Calculated properties

Task: estimate the AM05 result for a (010)-oriented surface of K₂PdS₂ (Cmc2₁) (film thickness 11.5 Å).
Answer: E_vac − E_VBM 2.8 eV

Task: estimate the SevenNet-0 (machine-learned potential) result for CaPb₃Ge₂O₈ (C2) (remark: doubtful: the cell and its end members may not have kept one structure).
Answer: mixing enthalpy with respect to Fddd Ca₂GeO₄ and Fddd Pb₂GeO₄ 8.620 meV/atom

Task: estimate the HSE06 hybrid DFT result for Ba2FeWO6 (Fm-3m).
Answer: largest on-site spin moment 3.711 μB
Measurements on Ba2FeWO6 (I4/m) find an ordered moment of 3.49 μB (for Fe, 10 K, neutron powder diffraction).

Task: estimate the DFT (PBEsol) result for a (100)-oriented surface of ordered AlP₀.₆As₀.₄ (C2) (film thickness 8.8 Å).
Answer: E_vac − E_VBM 5.2 eV

Task: estimate the PBEsol+DMFT result for Nb₅Te₄ (I4/m).
Answer: largest lasting magnetic moment of any d shell in the paramagnetic regime 0.127 μB, max. d-shell μ_inst 1.748 μB and m*/m_band 1.133

Q: What does HSE06 hybrid DFT give for a Re-for-Nb substitution (ReNb) in ilmenite-type lithium metaniobate (1/8 substitution)?
A: The theoretical largest Eg near the Fermi energy is 2.452 eV, the theoretical gap between the highest occupied and lowest unoccupied levels is 1.579 eV, the total spin moment per cell is 2 μB and the largest on-site spin moment is 1.589 μB.
Measurements on undoped LiNbO3 (R3c) find a band gap of 4.09 eV (UV absorption edge).

Task: estimate the r2SCAN meta-GGA result for Cd₄Hf₃SnO₁₂ (P1̄).
Answer: directional harmonic mean hole mass ⟨1/mh*⟩⁻¹ 3.885 mₑ and mixing enthalpy with respect to Pnma CdSnO₃ and Pnma CdHfO₃ -2.532 meV/atom

Q: What does r2SCAN+D3(BJ) give for a 2D sheet of WSSe (Pm) (thickness 1 layer)?
A: The E_vac − E_VBM is 5.6 eV.

Task: estimate the revTPSS result for NbVB2 (Pm) (remark: doubtful: it includes the strain energy of another functional's geometry).
Answer: mixing enthalpy with respect to Cmcm NbB and Cmcm VB 54.42 meV/atom

Task: estimate the HSE06 hybrid DFT result for the neutral S self-interstitial (Sᵢ) in copper(I) tetrathiophosphate (P4̄3m) (32-atom supercell, referenced to the pure elements) (remark: doubtful: it includes the strain energy of another functional's geometry).
Answer: defect formation energy 3.2 eV

Task: estimate the rev-vdW-DF2 result for the neutral S vacancy (VS) in ordered Sr₀.₅Ca₀.₅S₀.₅Se₀.₅ (R3m) (28-atom supercell, referenced to the pure elements) (remark: doubtful: it includes the strain energy of another functional's geometry).
Answer: defect formation energy 5.1 eV

Q: What does r2SCAN meta-GGA give for alpha-elemental tin?
A: The average volume per atom is 35 Å^3/atom.
In the lab, it shows a volume of 34.19 Å³/atom (diffraction).

Task: estimate the DFT (PBEsol) result for the neutral N vacancy (VN) (next to 4 In) in ordered In₁.₅Al₀.₅NP (Amm2) (32-atom supercell, referenced to the pure elements).
Answer: defect formation energy 0.6 eV

Q: What does r2SCAN meta-GGA give for L12 PtNi₃ (Pm3̄m)?
A: The cell parameter a is 3.625 Å.
In experiments on PtNi3 (Pm-3m), a = 3.65 Å (L1_2).

Task: estimate the r2SCAN meta-GGA result for SrWO3 (Imma) (remark: doubtful).
Answer: formation energy from the elements -2.6 eV per atom

Q: What does r2SCAN meta-GGA give for ordered Li₂SiSe₁.₅S₁.₅ (P1)?
A: The arithmetic mean of the Voigt and Reuss shear moduli is 15.77 GPa, the modulus of elasticity (Hill average) is 41.22 GPa, the highest zone-center phonon frequency of the computed cell is 560.4 cm-1, the mixing enthalpy with respect to Cmc21 Li₂SiS₃ and Cmc21 Li₂SiSe₃ is 7.209 meV/atom, the Poisson's ratio (Hill) is 0.307 and the aggregate compressional wave velocity VP is 4.576 km/s.

Task: estimate the r2SCAN+D3(BJ) result for a (110)-oriented surface of AuO (P2₁/c) (film thickness 14.0 Å).
Answer: surface energy γ 1.4 J/m2

Q: What does PET-OMat-S (machine-learned potential) give for Ta₂MnAu₉ (P4/mmm)?
A: The average volume per atom is 18 Å^3/atom.

Task: estimate the r2SCAN meta-GGA result for a film with its surfaces parallel to the (100) planes of ZrCoBC (~10 Å thick, indexed on the ordered crystal's axes, outermost Co replaced by Mn).
Answer: density of electronic states g(E) within roughly 0.2 eV on either side of the Fermi level 0.422 states/eV per atom, spin polarization P close to the Fermi level -28.89 % and largest on-site spin moment 3.492 μB

Task: estimate the MACE-MPA-0 (machine-learned potential) result for Fe3Co2Ni3B4 (Cm).
Answer: arithmetic mean of the Voigt and Reuss shear moduli 118.5 GPa, modulus of elasticity (Hill average) 304.7 GPa, highest zone-center phonon frequency of the computed cell 514.8 cm-1, mixing enthalpy with respect to Amm2 Co₅Ni₃B₄ and Amm2 Fe₅Ni₃B₄ -5.164 meV/atom, Poisson's ratio (Hill) 0.285 and aggregate compressional wave velocity VP 7.067 km/s

Task: estimate the DFT (PBEsol) result for a Fe-for-Co substitution (FeCo) (site 2 of 2) in ordered Hf₁.₅Zr₁.₅Co₂Si₃ (Amm2) (1/12 substitution).
Answer: energy of substitution 0.3 eV

Task: estimate the rev-vdW-DF2 result for the neutral Ru vacancy (VRu) (site 2 of 3) in Ti₂Ru₃Ir₃Al₄ (Imm2) (24-atom host supercell).
Answer: density of electronic states g(E) within roughly 0.4 eV on either side of the Fermi level 0.262 states/eV per atom

Q: What does r2SCAN meta-GGA give for a Cu-for-Co substitution (CuCo) in Co₂Al₃ (I4/mmm) (1/10 substitution)?
A: The cell parameter a is 2.944 Å, the cell length c is 14.27 Å, the average distance from the impurity site to the 8 nearest atoms is 2.538 Å and the change in average atomic volume is 1.538 %.

Q: What does r2SCAN meta-GGA give for the (100) surface of TiPdAu2 (Pmmn) (4.7 Å film)?
A: The surface energy γ is 1.3 J/m2.